With r2SCAN, for its lowest face, we obtain for Li9Nb14S28 (P-1) a surface energy of 0.36 J/m² and a work function of 3.31 eV.
With r2SCAN, we obtain for CaTi4Rh5 (P4/mmm) a mean energy of a set of vacancies of 0.91 eV.
Measurements on AgBiTe2 (P-3m1) find a volume of 29.89 Å³/atom (diffraction). With r2SCANh, we obtain for silver bismuth telluride (R-3m) a volume of 29.6 Å³ per atom.
Calculations on BaSr3Ti4O12 (P4/mmm) with HSE06 (on a learned potential's structures, which DFT didn't relax again where its forces were small, with any size correction from that potential's own relaxations, and in HSE06's lattice) yield a migration barrier for interstitial H in all three directions, by HSE06 of 0.362 eV.
Calculations on La2PuO6 (Immm) with r2SCAN yield a volume of 14.2 Å³ per atom.
With r2SCAN+D4, we obtain for TiTaSe (P4/nmm) a net moment of 0.00 μB per atom.
Calculations on MgHgSn2P4 (I-4) with G0W0@r2SCAN (with r2SCAN's spin-orbit coupling added) yield a computed least direct gap by G0W0 with spin-orbit coupling of 1.36 eV and a computed excess of the least direct gap over the band gap by G0W0 with spin-orbit coupling of 0.00 eV.
Calculations on Bi14Mo5O36 (C2) with r2SCAN yield an electronic permittivity by r2SCAN of 5.34.